formula & space group & case & method & remark & result & experiment \\
\hline
Rb2O8IBr & I-4m2 & at 7.5 GPa & hybrid DFT (HSE06) & - & lattice parameter a 5.375 Å; length of lattice vector c 13.34 Å; ρ 4.359 g cm⁻³; mean NN distance 1.848 Å; shortest center-to-vertex distance in the Rb coordination polyhedron 2.666 Å; longest Rb–neighbour distance in the first coordination sphere 3.120 Å & - \\
C$_{3}$H$_{5}$Br$_{5}$NNb & #33 & - & HSE06+D3(BJ) & doubtful & electron band mass 3.36 m_e & - \\
Li$_{7}$TaO$_{6}$ & #146 & - & SCAN & - & median optical transition energy E$_{med}$ 9.648 eV & - \\
Ba$_{2}$In & #189 & - & DFT (PBEsol) & - & lowest zone-center optical phonon frequency (negative if imaginary) 37.71 cm⁻¹ & - \\
RuCoNiSi6 & Imm2 & at 9 GPa & DFT (r2SCAN) & - & longest Si–neighbour distance in the first coordination sphere 2.874 Å; volume change -4.196 % & - \\
NbAg$_{2}$ & #71 & - & DFT-LDA & - & formation energy from the elements 0.22 eV per atom & - \\
V3W4 & R-3 & - & PET-OMAD-S (machine-learned potential) & without LO-TO splitting & highest phonon wavenumber at q = 0 (without LO–TO splitting) 294 cm⁻¹ & - \\
CdGd$_{3}$O & #166 & - & SCAN+rVV10 & - & mean density of states in a window of roughly ±0.4 eV centred on E$_{F}$ 0.638 states/eV per atom; largest single-site spin moment (m$_{max}$) 7.056 μB & - \\
ordered TiSi$_{0.5}$Ge$_{0.5}$O$_{4}$ & #51 & - & DFT (r2SCAN) & - & electron band mass 0.84 m_e & - \\
SrSi2-type BaSi$_{2}$ & - & +1.2% biaxial strain in the (001) plane & GW (G₀W₀@r²SCAN) & doubtful & theoretical minimum direct band gap 0.347 eV & BaSi2 (Pnma): smallest direct gap 1.39 eV (film, 500 nm, 295 K, direct absorption edge from photocurrent spectrum) \\
SiTe$_{2}$ & #205 & -1.6% uniaxial strain along [111] & PET-OMAD-S (machine-learned potential) & - & atomic volume 25.5 Å³/atom & - \\
C10H2CuF12O4 & P-1 & at 2 GPa & rVV10 & - & atomic volume 10.4 Å³/atom & C10H2CuF12O4 (P-1) at ambient pressure: volume 12.02 Å³/atom (100 K, diffraction) \\
Fe3Si & Fm-3m & - & DFT (PBEsol) & - & atomic volume 10.6 Å³/atom & volume 11.34 Å³/atom (diffraction) \\
LiLuPdGe & F-43m & - & MACE-MPA-0 (machine-learned potential) & - & atomic volume 16.6 Å³/atom & - \\
UPdAu$_{4}$ & #216 & - & DFT (r2SCAN) & - & formation energy from the elements -0.07 eV per atom & - \\
C$_{7}$H$_{4}$Br$_{2}$Se & #11 & - & DFT-LDA & doubtful: it includes the strain energy of another functional's geometry & formation energy from the elements 0.17 eV per atom & - \\
TaPt$_{2}$Ni & #59 & - & hybrid DFT (HSE06) & - & theoretical bandgap 0.00 eV & - \\
ordered ZrRhGa$_{0.5}$Al$_{0.5}$ & #187 & - & LAK & doubtful: it includes the strain energy of another functional's geometry & formation energy from the elements -0.78 eV per atom & - \\
ScAl$_{3}$C$_{3}$ & #194 & - & DFT (r2SCAN) & doubtful: the gap is so narrow that the bands may be inverted & harmonic mean of the directional hole effective masses 0.328 m_e & - \\
Ba$_{2}$VInAl$_{2}$S$_{8}$ & #111 & - & B1WC & - & largest single-site spin moment (m$_{max}$) 1.881 μB & - \\
TiMo$_{2}$TaTe$_{8}$ & #25 & - & BEEF-vdW & - & mean density of states in a window of roughly ±0.4 eV centred on E$_{F}$ 0.664 states/eV per atom & - \\
RbScHf$_{2}$O$_{6}$ & #123 & - & DFT (PBEsol) & without LO-TO splitting & highest phonon wavenumber at q = 0 (without LO–TO splitting) 696 cm⁻¹ & - \\
ZnHfF$_{6}$ & #163 & - & DFT-LDA & doubtful: it includes the strain energy of another functional's geometry & formation energy from the elements -3.40 eV per atom & - \\
FeMn$_{2}$Pt$_{3}$ & #156 & - & DFT (PBEsol) & not the ground state & formation energy from the elements 0.00 eV per atom & - \\